DFT results

We ran r²SCAN on tetragonal Mg8Pd40Sb7P (I4/mmm) and found that its energy of formation is -0.51 eV/atom.
When Ni2TiIn (Fm-3m) is calculated with r²SCAN, the energy of formation is -0.37 eV/atom. When it is measured, the formation enthalpy is -114 kJ/mol (298 K, direct reaction calorimetry).
We ran r2SCAN+rVV10 on tetragonal MgTi3N4 (I4/mmm) and found that its energy of formation is -1.84 eV/atom.
We ran r2SCAN+U on spinel MnGa2O4 and found that its energy of formation is -2.17 eV/atom.
When CoAs (P63/mmc) is calculated with r2SCAN+rVV10, the energy of formation is -0.19 eV/atom. Experimentally, CoAs (Pnma) has a formation enthalpy of -56.9 kJ/mol, or -0.295 eV/atom.
When rhombohedral Sr2Pb(AsO4)2 (R-3m) is calculated with r²SCAN, the energy of formation is -2.16 eV/atom.
When trigonal La4Sn2Br3 (P-3m1) is calculated with optB86b-vdW, the energy of formation is -1.32 eV/atom.
When Hf3Zn2Ga10Al (C2) is calculated with r2SCAN+rVV10, the energy of formation is -0.29 eV/atom.
When monoclinic Bi3GaO6 (Cm) (spin polarization neglected) is calculated with r2SCANh, the energy of formation is -1.41 eV/atom.
We ran r²SCAN on ZrSnSe4 (P-3m1) and found that its energy of formation is -1.00 eV/atom.
When Ti3ON (Imm2) is calculated with LDA, the energy of formation is -2.14 eV/atom.
When orthorhombic Ti2Co7 (Fmmm) is calculated with r²SCAN, the energy of formation is -0.15 eV/atom.